At the r²SCAN level, delta-WC shows a density of states N(E) averaged over approximately EF ± 0.2 eV of 0.135 states/eV per atom.

According to PW91, tetragonal TiZr2N3 in I4/mmm has a density of states N(E) averaged over approximately EF ± 0.2 eV of 0.380 states/eV per atom.

At the r²SCAN level, tetragonal HfTaC2 in P4/nmm shows a density of states N(E) averaged over approximately EF ± 0.2 eV of 0.213 states/eV per atom, an arithmetic mean of the Voigt and Reuss shear moduli of 223.9 GPa, a Young's modulus (Voigt–Reuss–Hill average) of 534.2 GPa, a single-crystal elastic constant C11 of 571.6 GPa, a single-crystal elastic constant C12 of 179.5 GPa and a single-crystal elastic constant C13 of 114.9 GPa. When HfTaC2 (alloy, Fm-3m) is measured, the Young's modulus is 523.8 GPa.

At the PBEsol level, full-Heusler LiIrGa2 shows a density of states N(E) averaged over approximately EF ± 0.2 eV of 0.385 states/eV per atom, an average band velocity magnitude at EF of 8.162 10⁵ m/s, an arithmetic mean of the Voigt and Reuss shear moduli of 43.60 GPa, a Young's modulus (Voigt–Reuss–Hill average) of 118.5 GPa, a single-crystal elastic constant C11 of 158.5 GPa and a single-crystal elastic constant C12 of 130.7 GPa.